DFT results

Within r2SCAN meta-GGA, Cs2Ag2TiS4 (space group #132) is found to have a r2SCAN gap without the coupling of 1.77 eV. In the lab, Cs2Ag2TiS4 (P42/mcm) shows a band gap of 2.44 eV (optical absorption). Within r2SCAN meta-GGA, BeSnCl4 (space group Pmn21) is found to have a r2SCAN gap without the coupling of 3.40 eV. Within r2SCAN meta-GGA, ThSn2F8 (space group C2/m) is found to have a r2SCAN gap without the coupling of 4.74 eV. Cd4GeSe6 (space group Cc) was studied in r2SCAN meta-GGA, where its r2SCAN gap without the coupling equals 1.22 eV. Measurements on Cd4GeSe6 (Cc) find a band gap of 1.77 eV (single crystal, direct, photocurrent quantum yield spectra). rubidium bismuth molybdate (space group #14) was studied in r2SCAN meta-GGA, where its r2SCAN gap without the coupling equals 3.27 eV. T-yttrium tantalate was studied in r2SCAN meta-GGA, where its r2SCAN gap without the coupling equals 4.97 eV. Experimentally, YTaO4 (phase not stated) has an optical gap of 5.1 eV (absorbance spectrum). gallium triiodide (space group #14) was studied in r2SCAN meta-GGA, where its r2SCAN gap without the coupling equals 2.47 eV. CaLaAgS3 (space group #62) was studied in r2SCAN meta-GGA, where its r2SCAN gap without the coupling equals 2.08 eV. Within r2SCAN meta-GGA, PbBi2Se4 (space group R-3m) is found to have a r2SCAN gap without the coupling of 0.74 eV. When PbBi2Se4 (R-3m) is measured, the band gap is 0.32 eV. SrCa2PbSe4 (space group P2/m) was studied in r2SCAN meta-GGA, where its r2SCAN gap without the coupling equals 2.60 eV. Within r2SCAN meta-GGA, Aurivillius-phase Bi2NbO5F (space group #29) is found to have a r2SCAN gap without the coupling of 2.71 eV. Within r2SCAN meta-GGA, C24H28B2N4Ni (space group #2) is found to have a r2SCAN gap without the coupling of 2.29 eV.